| formula | space group | theory | remark | result | experiment |
|---|---|---|---|---|---|
| MnBr2·2H2O | C2/m | r²SCAN+U+rVV10 and HSE06 | has imaginary modes | electronic permittivity 2.97; ionic permittivity 4.80; refractive index 1.72; birefringence 0.143; reflectance below the gap 0.070; electronic polarisability 12.2 Å³ per formula unit | - |
| Mg₂Pt₃O₈ | R3̄m | hybrid DFT (HSE06) | - | electronic permittivity 4.90; refractive index 2.21; birefringence 0.443; reflectance below the gap 0.143; electronic polarisability 20.6 Å³ per formula unit | - |
| SrTiO₃ | P6₃/mmc | hybrid DFT (HSE06) | - | electronic permittivity 4.73; refractive index 2.17; birefringence 0.049; reflectance below the gap 0.137; electronic polarisability 8.15 Å³ per formula unit | SrTiO3 (Pm-3m): refractive index = 2.49 (average index); SrTiO3 (cubic perovskite, Pm-3m): electronic permittivity = 5.1 (single crystal, ellipsometry); SrTiO3 (phase not stated): size of the birefringence = 0.0024 (single crystal, fully 18O-substituted, approximate low-temperature maximum, under 1.40 kV/cm along [110], rotating analyzer) |
| MnIn₂HfO₆ | R3 | hybrid DFT (HSE06) | - | electronic permittivity 4.10; refractive index 2.02; birefringence 0.060; reflectance below the gap 0.115; electronic polarisability 15.2 Å³ per formula unit | - |
| HfTi₃O₈ | P1̄ | hybrid DFT (HSE06) | - | electronic permittivity 5.55; refractive index 2.36; birefringence 0.116; reflectance below the gap 0.163; electronic polarisability 17.7 Å³ per formula unit | - |
| HgZnSe₂ | P4̄m2 | r²SCAN and r²SCAN+rVV10 | - | electronic permittivity 9.16; ionic permittivity 8.28; refractive index 3.03; birefringence 0.081; reflectance below the gap 0.253; electronic polarisability 17.8 Å³ per formula unit | - |
| CaVF5 | C2/c | r²SCAN+U and HSE06 | - | electronic permittivity 2.13; ionic permittivity 4.15; refractive index 1.46; birefringence 0.044; reflectance below the gap 0.035; electronic polarisability 6.61 Å³ per formula unit | - |
| Hf₇ZrO₁₆ | I4̄m2 | DFT (r2SCAN) | - | electronic permittivity 4.77; ionic permittivity 99.8; refractive index 2.18; birefringence 0.111; reflectance below the gap 0.138; electronic polarisability 35.5 Å³ per formula unit | - |
| SrO₂ | C2/c | DFT (r2SCAN) | - | electronic permittivity 3.11; ionic permittivity 6.05; refractive index 1.76; birefringence 0.120; reflectance below the gap 0.076; electronic polarisability 4.32 Å³ per formula unit | - |
| C16H6O8Pb2 | C2/m | r²SCAN and r²SCAN+rVV10 | - | electronic permittivity 3.76; ionic permittivity 4.04; refractive index 1.94; birefringence 0.467; reflectance below the gap 0.102; electronic polarisability 39.8 Å³ per formula unit | - |
| NbSeBr₃ | P2/c | r²SCAN and r²SCAN+rVV10 | - | electronic permittivity 5.42; ionic permittivity 1.88; refractive index 2.33; birefringence 0.473; reflectance below the gap 0.159; electronic polarisability 20.1 Å³ per formula unit | - |
| AlVO3 | P21/m | r²SCAN+U and HSE06 | - | electronic permittivity 3.59; ionic permittivity 4.76; refractive index 1.89; birefringence 0.191; reflectance below the gap 0.095; electronic polarisability 5.97 Å³ per formula unit | - |
| VOF2 | P1 | hybrid DFT (HSE06) | - | electronic permittivity 3.35; refractive index 1.83; birefringence 0.230; reflectance below the gap 0.086; electronic polarisability 5.23 Å³ per formula unit | - |
| AgGaGeO₄ | I4̄ | DFT (r2SCAN) | - | electronic permittivity 3.36; ionic permittivity 3.97; refractive index 1.83; birefringence 0.022; reflectance below the gap 0.086; electronic polarisability 10.8 Å³ per formula unit | - |
| DyNiSb | F4̄3m | hybrid DFT (HSE06) | - | electronic permittivity 15.2; refractive index 3.90; birefringence 0.000; reflectance below the gap 0.350; electronic polarisability 12.4 Å³ per formula unit | - |
| Ba3Al3P5 | R-3c | r²SCAN and r²SCAN+rVV10 | - | electronic permittivity 7.29; ionic permittivity 8.23; refractive index 2.70; birefringence 0.026; reflectance below the gap 0.211; electronic polarisability 48.1 Å³ per formula unit | - |